{"formula": "BiCaBS4", "sg": "C2/m", "xc": "LDA", "remark": "doubtful: it includes the strain energy of another functional's geometry", "heat of formation [eV/atom]": -0.94}
{"formula": "AgBSe2", "sg": "I-42d", "xc": "HSE06", "heat of formation [eV/atom]": -0.16}
{"formula": "IrCo2Fe13", "sg": "P4/mmm", "xc": "r2SCAN", "heat of formation [eV/atom]": -0.11}
{"formula": "MoTa3", "sg": "Pmma", "xc": "PET-OMAD-S (machine-learned potential)", "heat of formation [eV/atom]": -0.10}
{"formula": "ordered Mg0.25Cd0.75S0.5Se0.5", "sg": "R3m", "xc": "MACE-MPA-0 (machine-learned potential)", "heat of formation [eV/atom]": -0.80}
{"formula": "TaCs2Br2Cl2I2", "sg": "Fmmm", "xc": "MACE-MPA-0 (machine-learned potential)", "heat of formation [eV/atom]": -1.49}
{"formula": "Sc3La2", "sg": "R-3m", "xc": "r2SCAN", "heat of formation [eV/atom]": 0.08}
{"formula": "GaPd2Pt2Fe4Si2Ge", "sg": "I4mm", "xc": "PBEsol", "heat of formation [eV/atom]": -0.39}
{"formula": "Mo3Ti5", "sg": "Pmm2", "xc": "PET-OMAD-S (machine-learned potential)", "heat of formation [eV/atom]": -0.07}
{"formula": "cubic BaSi2", "xc": "PBEsol", "heat of formation [eV/atom]": -0.41, "expt.": "BaSi2 (Pnma): formation enthalpy -140 kJ/mol (powder, Knudsen effusion vapour pressures)"}
{"formula": "Y6Zn5Sn", "sg": "Immm", "xc": "r2SCAN+D3(BJ)", "heat of formation [eV/atom]": -0.48}
{"formula": "Ag3Te", "sg": "I4/mmm", "xc": "HSE06", "remark": "doubtful: it includes the strain energy of another functional's geometry", "heat of formation [eV/atom]": -0.04}
{"formula": "TaTiSb", "sg": "I4/mmm", "xc": "HSE06", "remark": "doubtful: it includes the strain energy of another functional's geometry", "heat of formation [eV/atom]": -0.42}
{"formula": "Al7Cu3Ru4", "sg": "P4/mmm", "xc": "rev-vdW-DF2", "heat of formation [eV/atom]": -0.51}
{"formula": "InV5BC", "sg": "Imm2", "xc": "PBEsol", "heat of formation [eV/atom]": -0.26}
{"formula": "Hf3Se4Te2", "sg": "C2/m", "case": "2D form, thickness 1 layer", "xc": "optB88-vdW", "remark": "doubtful: it includes the strain energy of another functional's geometry", "heat of formation [eV/atom]": -1.17}
{"formula": "Mg3Rh2Zn4", "sg": "C2/m", "xc": "HSE06", "remark": "doubtful: it includes the strain energy of another functional's geometry", "heat of formation [eV/atom]": -0.41}
{"formula": "Rb2InGaAs2O", "sg": "Cm", "xc": "LDA", "remark": "doubtful: it includes the strain energy of another functional's geometry", "heat of formation [eV/atom]": -0.85}
{"formula": "SnS", "sg": "P4/nmm", "xc": "MACE-MPA-0 (machine-learned potential)", "remark": "doubtful: it relaxed to a cell whose proportions differ from the given one's by over 8%", "heat of formation [eV/atom]": -0.43, "expt.": "SnS (Pnma): formation enthalpy -100 kJ/mol (298 K)"}
{"formula": "NiPt2CoFe2", "sg": "P4mm", "xc": "r2SCAN", "heat of formation [eV/atom]": -0.18}
{"formula": "ordered RhPSe0.5S0.5", "sg": "P2_1", "xc": "r2SCAN", "heat of formation [eV/atom]": -0.78}
{"formula": "GaHgZnAgS2Se2", "sg": "Cm", "xc": "PBEsol", "heat of formation [eV/atom]": -0.41}
{"formula": "ordered Nb3Se0.25S0.75", "sg": "Fm-3", "xc": "HSE06", "remark": "doubtful: it includes the strain energy of another functional's geometry", "heat of formation [eV/atom]": -0.25}
{"formula": "TiRu5Si4", "sg": "P4/mmm", "xc": "HSE06", "remark": "doubtful: it includes the strain energy of another functional's geometry", "heat of formation [eV/atom]": -0.88}